Computed values

* InAl2B2Sb4P (Imm2, #44): optPBE-vdW calculated electronic band gap 0.5 eV
* LaGaO3 (Imma, #74): SevenNet-0+D3(BJ) (machine-learned potential) average volume per atom 12 Å3/atom [measured: LaGaO3 (Pnma): volume = 11.74 Å³/atom (diffraction)]